DFT results

Task: estimate the PBE+D2 result for the (11-20) rhombohedral RhCo surface (R-3m, No. 166) (slab thickness = 7.8 Å).
Answer: electron work function 4.38 eV

Q: What does PBE give for a (001) film of NiSi (about 8 Å thick, with Ge for the outermost Si)?
A: The electron work function is 4.52 eV.

Q: What does LDA give for the (100) tetragonal Ca4Bi2O surface (I4/mmm, No. 139) (slab thickness = 11.8 Å)?
A: The electron work function is 2.83 eV.

Q: What does LDA give for the (001) surface of FeB4 (Pnnm) (4.5 Å film) (remark: doubtful)?
A: The electron work function is 5.64 eV.

Q: What does PBE give for the (010) orthorhombic Rb2Pd3Se4 surface (Fddd, No. 70) (slab thickness = 5.5 Å)?
A: The electron work function is 3.46 eV.

Q: What does SCAN give for the (0001) hcp lead surface (P63/mmc, No. 194) (slab thickness = 14.6 Å)?
A: The electron work function is 3.82 eV.
Experimentally, Pb (fcc, Fm-3m) has a work function of 4.25 eV (photoelectric emission).

Task: estimate the PBE result for the (11-20) trigonal ZnFeTe2 surface (P-3m1, No. 164) (slab thickness = 8.3 Å) (remark: doubtful).
Answer: electron work function 4.47 eV

Q: What does PBEsol give for the (001) monoclinic ordered CoGe0.5Si0.5 surface (P21, No. 4) (slab thickness = 17.8 Å)?
A: The electron work function is 4.61 eV.

Q: What does PBEsol give for the (0001) surface of Ti (P6/mmm) (12.1 Å film)?
A: The electron work function is 3.40 eV.
Measurements on Ti (P63/mmc) find a work function of 4.45 eV ((0001) face).

Task: estimate the optB88-vdW result for a (10-10) slab of Ru (ruthenium) (slab thickness = 11.6 Å).
Answer: electron work function 5.16 eV
In experiments on the (10-10) surface of Ru (P63/mmc), the work function is 4.6 eV (single crystal, (10-10) face, recommended from several methods).

Task: estimate the LDA result for the (001) B20-type manganese monogermanide surface (slab thickness = 9.2 Å).
Answer: electron work function 4.54 eV

Task: estimate the PBE result for the (110) tetragonal CoPtAl2 surface (P4/mmm, No. 123) (slab thickness = 4.2 Å).
Answer: electron work function 4.92 eV

Q: What does LDA give for a 2D sheet of 1T'-molybdenum ditelluride (1L)?
A: The electron work function is 4.80 eV.
As measured, MoTe2 (1T' (monoclinic), P21/m) has a work function of 4.5 eV (film, UPS).

Task: estimate the optB86b-vdW result for a sheet of FePTe3 (C2/m) (2 layers) (remark: doubtful).
Answer: electron work function 4.86 eV

Task: estimate the r2SCAN result for the (001) B27 iron monoboride surface (slab thickness = 5.9 Å) (remark: doubtful).
Answer: electron work function 4.67 eV
When FeB (Pnma) is measured, the work function is 3.6 eV.

Task: estimate the r2SCAN result for the (10-10) rhombohedral TiVC2 surface (R-3m, No. 166) (slab thickness = 5.2 Å).
Answer: electron work function 4.13 eV

Task: estimate the vdW-DF-C09 result for the (100) tetragonal SrAgCoAs2 surface (P4/nmm, No. 129) (slab thickness = 6.5 Å).
Answer: electron work function 3.57 eV

Task: estimate the optB88-vdW result for the (010) orthorhombic HfTa2C3 surface (Immm, No. 71) (slab thickness = 9.0 Å).
Answer: electron work function 3.66 eV

Task: estimate the PBEsol result for a (110) slab of tetragonal TaAs (tantalum arsenide) (I41md, No. 109) (slab thickness = 4.9 Å).
Answer: electron work function 4.70 eV

Q: What does PBE give for the (010) surface of CdCuGe (Ima2) (12.7 Å film)?
A: The electron work function is 4.18 eV.

Task: estimate the LDA result for the (110) α′-CoFe surface (slab thickness = 7.9 Å).
Answer: electron work function 4.97 eV

Q: What does LDA give for the (0001) surface of D019 Ti3Sn (P63/mmc) (9.4 Å film)?
A: The electron work function is 4.55 eV.

Q: What does r2SCAN+SOC give for the (110) tetragonal LaPtGe surface (I41md, No. 109) (slab thickness = 6.0 Å)?
A: The electron work function is 3.54 eV.

Q: What does r2SCAN give for the (100) tetragonal PtPdSi surface (I-4m2, No. 119) (slab thickness = 8.1 Å)?
A: The electron work function is 5.03 eV.

Q: What does optB86b-vdW give for the (110) tetragonal SrCu2Sb2 surface (P4/nmm, No. 129) (slab thickness = 6.8 Å)?
A: The electron work function is 4.23 eV.

Q: What does PBEsol give for a (110) thin film of Cs (cesium) (roughly 8 Å in thickness, outermost Cs sites occupied by Rb)?
A: The electron work function is 2.26 eV.

Q: What does r2SCAN give for a (111) slab of cubic AcH2 (actinium dihydride) (Fm-3m, No. 225) (slab thickness = 10.1 Å)?
A: The electron work function is 2.32 eV.

Q: What does r2SCAN give for the (110) tetragonal TiZrCN surface (P4/mmm, No. 123) (slab thickness = 9.0 Å)?
A: The electron work function is 3.04 eV.

Task: estimate the PBEsol result for the (10-11) surface of AlB2 (P6/mmm) (12.2 Å film).
Answer: electron work function 4.58 eV

Task: estimate the PBEsol result for the (010) orthorhombic Ti3CN2 surface (Cmmm, No. 65) (slab thickness = 6.4 Å).
Answer: electron work function 3.42 eV

Q: What does r2SCAN+rVV10 give for the (010) orthorhombic Fe3CoPdNi surface (Amm2, No. 38) (slab thickness = 3.6 Å)?
A: The electron work function is 4.64 eV.

Q: What does LDA give for the (010) monoclinic PdNiGeSi surface (P21/m, No. 11) (slab thickness = 5.1 Å)?
A: The electron work function is 4.67 eV.